Computed values

Formula; Case; Functional; Remark; Computed band gap [eV]; experiment
wolframite-type nickel tungstate; +3% biaxial strain in the (100) plane, other dimensions held; HSE06; not the ground state; 3.74; NiWO4 (P2/c): optical gap 3.0 eV (from a Tauc plot that assumes an indirect gap, at room temperature, by optical absorption, on a platelet of compacted powder)